{"compound": "CeBiNpN2", "space_group": "I4mm", "method": "r²SCAN", "N(E_F) including spin-orbit coupling [per eV per atom]": 0.44}
{"compound": "ZrTi3Ru4", "space_group": "Pmmm", "method": "r²SCAN", "nearest-neighbour bond length d(Ti–Ru) [Å]": 2.63, "nearest-neighbour bond length d(Zr–Ru) [Å]": 2.70}
{"compound": "ScZr5N4", "space_group": "C2/m", "method": "r²SCAN", "number of electrons in occupied 3d states per Sc atom": 1.6, "occupied Sc 3d band centre relative to E_F [eV]": -3.55, "number of electrons in occupied 4d states per Zr atom": 2.7, "occupied Zr 4d band centre relative to E_F [eV]": -2.53, "number of electrons in occupied 2p states per N atom": 4.1, "occupied N 2p band centre relative to E_F [eV]": -4.82}
{"compound": "C18H18Cl2N2O2", "space_group": "P-1", "experimental value": "volume 10.47 Å³/atom (295 K, diffraction)", "method": "r²SCAN+rVV10", "volume [Å³ per atom]": 9.6}
{"compound": "ScPdGa2", "space_group": "Cmcm", "method": "r²SCAN", "ε″ (interband, 3 eV)": 12, "ε″ (interband, 5 eV)": 8.9}
{"compound": "Ti4NbMn5", "space_group": "P4/mmm", "method": "r²SCAN", "nearest-neighbour bond length d(Ti–Mn) [Å]": 2.58, "nearest-neighbour bond length d(Nb–Mn) [Å]": 2.63}
{"compound": "RbLiMgO2", "space_group": "C2/m", "method": "r²SCAN", "average Bader volume of Rb [Å^3]": 23.5, "average Bader volume of Li [Å^3]": 2.9, "average Bader volume of Mg [Å^3]": 5.2, "average Bader volume of O [Å^3]": 18.9}
{"compound": "Sc2Co3Sn", "space_group": "P63/mmc", "method": "r²SCAN", "shear modulus [GPa]": 52.6, "Young's modulus [GPa]": 137, "Poisson's ratio σ": 0.31, "ρ [g/cm3]": 6.72, "bulk modulus (K) [GPa]": 118, "Ranganathan–Ostoja-Starzewski anisotropy index": 0.56}